First-principles data

Ga3AgAs2Te2 (P-4m2, No. 115), same cell size and shape as AgAl3As2Te2 by PET-OMAD-S (machine-learned potential) (remark: without LO-TO splitting) => highest Γ-point phonon frequency 248 cm^-1
SnSi7C8 (P-4m2) by r2SCAN+rVV10 (remark: doubtful) => hole conductivity effective mass (directional harmonic mean) 0.844 m₀
CuCdBaAs2 (I-4m2, No. 119) by GGA-PBEsol => lowest Γ-point phonon frequency excluding acoustic modes (imaginary reported as negative) 58.28 cm^-1
Ni2Co2PdPt (Imm2, No. 44) by AM05 => average DOS within approximately ±0.4 eV of the Fermi level 1.422 states/eV per atom, electron spin polarization in an energy window around EF -71.01 %, max. atomic spin moment ms 1.821 μB
Zr3S4Te2 (P-3m1, No. 164) by N12 (remark: doubtful: it includes the strain energy of another functional's geometry) => formation energy -1.2 eV per atom
RuCo2Ni2 (R-3m), +1.6% biaxial strain in the (0001) plane by r²SCAN => total magnetic moment per atom 1.0 μB per atom
SnPb4STe4 (R-3m, No. 166), ε_biax = +2% in the (10-10) plane, all other strains zero by HSE => average nearest-neighbour interatomic distance 3.170 Å, shortest S–neighbor distance in the first coordination shell 3.032 Å, maximum first-shell bond length around sulfur 3.109 Å
ZnNbTiHf (P4mm, No. 99) by GGA-PBEsol (remark: without LO-TO splitting) => highest Γ-point phonon frequency 248 cm^-1
zinc-blende SiGe (F-43m) by HSE03 => theoretical direct gap Eg,dir 2.417 eV
Sn2ZnCuSb4 (I-4, No. 82), under 4.5 GPa by r²SCAN => a 6.066 Å, cell parameter along the c axis 12.30 Å, density 6.262 g/cm3, average nearest-neighbour interatomic distance 2.555 Å, mean bond length between the Cu site and its 4 nearest neighbours 2.464 Å
CaZnSSe (P-4m2) by r2SCAN+D4 => average high-frequency dielectric constant 4.740, static refractive index n(0) averaged over directions 2.177, linear birefringence (e-ray index minus o-ray index) -0.030
GeBiTe3 (R-3, No. 148) by PET-OMat-S+D3(BJ) (machine-learned potential) => formation energy -0.1 eV per atom
bixbyite In2O3 (Ia-3, No. 206), biaxial ε∥ = +1.5%, (111) plane by GGA-PBEsol (remark: without LO-TO splitting) => highest Γ-point phonon frequency 596 cm^-1 [lab value: unstrained In2O3 (cubic bixbyite, Ia-3): highest zone-centre phonon 636.2 cm⁻¹ (single crystal, 10 K, Raman spectroscopy)]
CaBaLi2Sb2 (P-3m1, No. 164) by vdW-DF3-opt2 => lowest Γ-point phonon frequency excluding acoustic modes (imaginary reported as negative) 72.44 cm^-1
MoTa3 (Immm, No. 71), same cell size and shape as Zr3Mo by SevenNet-0 (machine-learned potential) (remark: doubtful: it relaxed to a cell whose proportions differ from the given one's by over 8%; without LO-TO splitting) => highest Γ-point phonon frequency 99 cm^-1
Mo5ZrGe2 (P-4m2, No. 115) by MACE-MPA-0 (machine-learned potential) => formation energy -0.2 eV per atom
LaPtP (P-6m2) by r2SCAN+SOC => formation energy -1.5 eV per atom
Zn3AuBa (I4mm, No. 107) by HSE (remark: doubtful: it relaxed to a cell whose proportions differ from the given one's by over 8%) => lowest Γ-point phonon frequency excluding acoustic modes (imaginary reported as negative) 49.90 cm^-1
LaBa3O4 (C2/m, No. 12) by SOGGA => volume per atom 19 Å³/atom
Y2Au2Te (P-6m2) by WC => theoretical bandgap 0.0 eV
Rb4H3I (Pm-3m, No. 221) by LDA => hole conductivity effective mass (directional harmonic mean) 1.388 m₀, arithmetic mean of the Voigt and Reuss shear moduli 7.78 GPa, Hill Young's modulus EH 19.79 GPa, maximum zone-centre phonon frequency ω_max of the modelled cell 398.6 cm^-1, Poisson's ratio (Hill) 0.271, polycrystalline longitudinal sound velocity 2.945 km/s
Hf2As (I4/mmm, No. 139) by HSE => theoretical bandgap 0.0 eV
Cs2TeI6 (Fm-3m) by AM05 => volume per atom 46 Å³/atom
Ag3SbS2Te2 (C2, No. 5) by r²SCAN => volume per atom 28 Å³/atom